Compound	Space group	System	Functional	Remark	Result	experimental value
Hf5Bi4 intermetallic	I4/m, No. 87	-0.8% biaxial strain parallel to (001)	DFT-PBEsol	-	V/N 24.9 Å³ per atom	-
Fe2B	I4/mcm	at 1.5 GPa	DFT-PBEsol	-	average DOS within approximately ±0.2 eV of the Fermi level 0.844 states/eV per atom; near-EF spin polarization -9.78 %; maximum local spin moment 1.654 μB; MCA energy (positive for easy-axis anisotropy) 0.045 meV per atom; uniaxial magnetocrystalline anisotropy constant Ku (positive for easy axis) 0.840 MJ/m³; orbital moment m_orb of the most strongly magnetic element 0.038 μB	Fe2B (I4/mcm) at ambient pressure: magnetic anisotropy constant = 0.43 MJ/m³ (magnitude only); Fe2B (tetragonal CuAl2-type, I4/mcm) at ambient pressure: ordered moment = 1.9 μB (for Fe)
nickel copper antimonide (Ni2CuSb)	P4/mmm, No. 123	-	hybrid DFT (HSE06)	doubtful: it includes the strain energy of another functional's geometry	E_f -0.14 eV/atom	-
Hf2FeN	R-3m	-	TPSS	-	average DOS within approximately ±0.2 eV of the Fermi level 0.451 states/eV per atom; average vF 3.376 10⁵ m/s; near-EF spin polarization 16.06 %; maximum local spin moment 1.641 μB	-
Pb2AgCuS2F2	P-4m2	-	DFT-PBEsol	-	E_f -1.01 eV/atom	-
B2 HfRu	Pm-3m, No. 221	-	WC	-	second-order elastic constant C44 86.64 GPa; polycrystalline Poisson's ratio ν (Hill average) 0.292; speed of sound (longitudinal, polycrystalline) 5.066 km/s; transverse wave speed cT in a polycrystalline solid 2.746 km/s; θD from elastic constants 357.7 K	-
Sc3Rh2Pt intermetallic	P4/mmm, No. 123	-	WC	doubtful	average DOS within approximately ±0.2 eV of the Fermi level 0.473 states/eV per atom	-
Ga2S2SeTeZn	P1, No. 1	-0.8% axial strain in the [001] direction	hybrid DFT (HSE06)	-	longest Ga bond length in the first coordination shell 2.602 Å; average transverse strain 0.214 %	-
Ir5Al6 intermetallic	Immm, No. 71	-	MACE-MPA-0 (machine-learned potential)	-	V/N 14.5 Å³ per atom	-
BaIn4Sb2	C2/m	+1.5% shear strain between [001] and [010]	hybrid DFT (HSE06)	-	calculated band gap 0.00 eV	-
Pb2CdBr6	P-31m	-0.5% uniaxial strain along [11-20]	r²SCAN+rVV10	-	E(ε) − E(0) 0.089 meV per atom; uniaxial tensile stress (negative in compression) -0.127 GPa	-
Pb4SO7	R3	-	DFT-PBEsol	-	V/N 13.8 Å³ per atom	-
Rh3Cu2Ag2	I4/mmm	-	DFT (r2SCAN)	-	magnetic moment 0.07 μB/atom	-
Al2Cu2GeO6	C2/m, No. 12	-	hybrid DFT (HSE06)	-	calculated direct band gap 3.071 eV	-
Ge3SeTe2	P-3m1, No. 164	-	GW (G0W0 from HSE06)	-	calculated band gap 0.38 eV	-
Al5BN5P	Cm, No. 8	in the Ga5BN5P lattice	DFT (LDA)	-	calculated band gap 0.57 eV	-
Ta2Nb4As3P3	Cm	-	DFT-PBEsol	-	average DOS within approximately ±0.4 eV of the Fermi level 0.245 states/eV per atom	-
Ge2Sb2Se5	P-3m1, No. 164	-1% axial strain in the [1-100] direction	rev-vdW-DF2	-	average transverse strain 0.336 %	-
Mg2PbSe2SnTe2	P3m1, No. 156	-2% biaxial strain parallel to (0001)	hybrid DFT (HSE06)	-	lattice parameter along the a axis 4.173 Å; cell length c 16.49 Å; density 5.260 g cm⁻³; average nearest-neighbour interatomic distance 2.744 Å; minimum distance from Mg to its nearest neighbors 2.541 Å; longest Mg bond length in the first coordination shell 2.923 Å	-
sodium gold zirconium telluride (NaAu3ZrTe4)	P-42m, No. 111	(100)-plane biaxial strain: -3.6%, cell clamped out of plane	DFT (LDA)	-	conduction-band effective mass 0.36 m_e	-
calcium scandium silver germanide (CaScAg2Ge2)	P-3m1, No. 164	-	MACE-MPA-0 (machine-learned potential)	-	V/N 20.8 Å³ per atom	-
C14H4S12	P-1, No. 2	+2.4% biaxial strain parallel to (010)	rVV10	-	V/N 15.6 Å³ per atom	unstrained C14H4S12 (P-1): volume = 15.67 Å³/atom (292 K, diffraction)
CdPb4S4Te	I4/m, No. 87	+1% axial strain along [100] at fixed cross-section	MACE-MPA-0 (machine-learned potential)	-	E(ε) − E(0) 0.553 meV per atom; uniaxial tensile stress (negative in compression) 0.637 GPa	-
Ru2CoNi2Al3 intermetallic	R3m, No. 160	-	PET-OMat-S (machine-learned potential)	without LO-TO splitting	highest phonon wavenumber at q = 0 (without LO–TO splitting) 339 cm^-1	-
PdHgIn4 intermetallic	P4/mmm, No. 123	-	PET-MAD-S 1.6 (machine-learned potential)	-	V/N 24.0 Å³ per atom	-
MgCd2HgSe4	P3m1	-	DFT-PBEsol	without LO-TO splitting	highest phonon wavenumber at q = 0 (without LO–TO splitting) 281 cm^-1	-
TiAl4 intermetallic	I4/m, No. 87	-	PET-MAD-S 1.6 (machine-learned potential)	-	E_f -0.24 eV/atom	-
AsO16P2SbSc4	Immm, No. 71	-	CAM-B3LYP	-	calculated direct band gap 5.961 eV; median optical excitation energy 14.45 eV	-
PtNi2Ga	I-4m2	at 2.5 GPa	DFT-PBEsol	-	V/N 12.2 Å³ per atom	-
F6H8N2Ti	P-3m1, No. 164	-	rev-vdW-DF2	-	median optical excitation energy 10.22 eV	-
calcium tin oxide (CaSnO3)	R-3, No. 148	-3% biaxial strain parallel to (0001)	hybrid DFT (HSE06)	doubtful	directionally averaged hole effective mass (harmonic mean) 2.077 m_e	-
W3Ag2Ni intermetallic	P4/mmm, No. 123	in the W3Ir2Ni lattice	HSE03	-	average DOS within approximately ±0.2 eV of the Fermi level 0.818 states/eV per atom; G_VRH 84.49 GPa; polycrystalline Young's modulus (Hill) 231.8 GPa; second-order elastic constant C11 362.1 GPa; second-order elastic constant C12 246.5 GPa; second-order elastic constant C13 275.3 GPa	-